First-principles data

HfSnO4 [P4/mmm]
functional: HSE06@PBE
computed E_g^dir: 2.510 eV

LaYSc2O6 [Cm], +2% biaxial strain in the (001) plane
functional: LDA
computed E_g^dir: 3.543 eV

ordered WS1.5Se0.5 [P3m1]
functional: HSE06@PBE
computed E_g^dir: 2.020 eV

ordered W0.5Mo0.5O3 [Cmcm], -1.5% biaxial strain in the (001) plane
functional: LAK
computed E_g^dir: 0.778 eV

MgHgBr4, sheet
functional: r2SCAN
computed E_g^dir: 2.594 eV

BaSrOTe [P4/mmm]
functional: HSE06@PBE
computed E_g^dir: 2.727 eV

PbCaO2 [P-6m2]
functional: GW (G0W0@PBE)
computed E_g^dir: 2.235 eV

Hg2CdTe3 [C2], +2.4% biaxial strain in the (001) plane
functional: PBE
computed E_g^dir: 0.791 eV

cubic perovskite lead metastannate [Pm-3m]
functional: PBE
computed E_g^dir: 1.931 eV
experiment: PbSnO3 (Fd-3m): band gap = 2.8 eV (powder, UV-vis diffuse reflectance)

anatase titania [I4_1/amd], -1.5% biaxial strain in the (001) plane
functional: r2SCAN
computed E_g^dir: 2.978 eV
experiment: unstrained TiO2 (anatase, I41/amd): smallest direct gap = 3.5 eV

CdHgZn2S4 [P3m1]
functional: PBE
computed E_g^dir: 0.706 eV

B1 strontia
functional: GW (G0W0@PBE)
computed E_g^dir: 5.242 eV
experiment: smallest direct gap = 5.79 eV (NaCl structure, 2 K, at X)

indium(III) phosphate [Pnma], +2.4% uniaxial strain along [010]
functional: PBEsol
computed E_g^dir: 2.899 eV

Mg3Al2SnO8 [Cm]
functional: HSE03
computed E_g^dir: 4.491 eV

K2MgHfO4 [C2/m], +2% uniaxial strain along [001]
functional: PBE0@PBE
computed E_g^dir: 6.506 eV

Mg2Cd3S4Se [Imm2]
functional: HSE06@PBE
computed E_g^dir: 1.764 eV